Computed values

Sn3SeTe2 [P-3m1] (ordered P-3m1 structure with 17% unlike-atom pairs) was studied in SOGGA, where its volume equals 28.8 Å³ per atom.
Within GGA-PBEsol, Sn2GeSe3 [C2/c] is found to have a volume of 24.6 Å³ per atom.
W5Al2C3 [R-3m] (at a pressure of 15 GPa) was studied in GGA-PBEsol, where its volume equals 12.0 Å³ per atom.
rock-salt indium arsenide (at a pressure of 1 GPa) was studied in MACE-MPA-0 (machine-learned potential), where its volume equals 23.0 Å³ per atom. When InAs (F-43m) at ambient pressure is measured, the volume is 27.79 Å³/atom (diffraction).
LiNbIrAl [F-43m] was studied in HISS, where its volume equals 14.2 Å³ per atom.
CaPdCuGa2 [I-4m2] (at a pressure of 2.5 GPa) was studied in PET-OMAD-S (machine-learned potential), where its volume equals 17.3 Å³ per atom.
RuBi4Br2 [I4/m] (+1% (110) biaxial strain) was studied in rev-vdW-DF2 (remark: doubtful: the cells may differ in a second way, such as a distortion that only some of them made, so their differences needn't come from the stated change), where its volume equals 31.6 Å³ per atom.
P [R-3m] (-1.2% uniaxial strain along [0001]) was studied in rVV10, where its volume equals 25.3 Å³ per atom. In experiments on unstrained P (Cmce), the volume is 19.03 Å³/atom (293 K, diffraction).
Cd2Sn2AsSb3 [C2] (-1.5% (100) biaxial strain) was studied in GGA-PBEsol, where its volume equals 32.2 Å³ per atom.
Hf4ZrRh [P4/mmm] was studied in r²SCAN-L, where its volume equals 20.8 Å³ per atom.
Within r²SCAN+rVV10, CuAgSi4N6 [P-6m2] is found to have a volume of 10.7 Å³ per atom.
RhCoNi2Ag2 [Cm] was studied in r²SCAN (remark: doubtful: it relaxed to a cell whose proportions differ from the given one's by over 8%), where its volume equals 13.6 Å³ per atom.